Simulation summary

- tetragonal BaPbSn₂O₆ (No. 123): DFT-PBEsol V/N 13.8 Å³ per atom
- PbSb2O6-type CaSb2O6 (P-31m): HSE06@PBE theoretical Eg (direct) 4.914 eV
- rhombohedral Al₂AsSb (No. 160), (112̄0) in-plane biaxial strain of -2%: DFT-PBE theoretical band gap 0.36 eV
- tetragonal La₂NiTiO₆ (No. 123), at 6 GPa: DFT-PBEsol (remark: doubtful) highest spin moment of any atom 0.206 μB; vs measured: La2NiTiO6 (P21/c) at ambient pressure: ordered moment 2.05 μB (for Ni, 1.5 K, neutron powder diffraction)
- iron monosulfide, 2D sheet: DFT-PBEsol electron work function 4.87 eV
- hexagonal Cu₂InAlO₄ (No. 187), under uniaxial strain of +2% in the [0001] direction: DFT-PBEsol mean transverse strain ε_trans -0.729 %
- orthorhombic Sc₃CoC₄ (No. 71), (001) in-plane biaxial strain of +2%: DFT (LDA) theoretical band gap 0.00 eV; vs measured: unstrained Sc3CoC4 (Immm): band gap 0 eV (a metal, no gap)
- cubic tetracobalt nitride (No. 215): DFT-PBE formation energy per atom 0.30 eV atom⁻¹
- trigonal InGaAsSb (No. 156), (0001) in-plane biaxial strain of -1%: DFT-PBE V/N 29.6 Å³ per atom
- B6N5P (Cm), -4.5% biaxial strain in the (001) plane, other dimensions held: rev-vdW-DF2 mean distance to the closest neighbouring atom 1.457 Å, minimum first-shell distance around P 1.906 Å, longest center-to-vertex distance in the P coordination polyhedron 1.920 Å
- Pb2GeS3 (P3m1): DFT-PBE (remark: doubtful: it includes the strain energy of another functional's geometry) formation energy per atom -0.40 eV atom⁻¹
- corundum-type diindium trioxide (No. 167): HSE06@PBE theoretical band gap 2.41 eV; vs measured: optical gap 3.7 eV (corundum (α))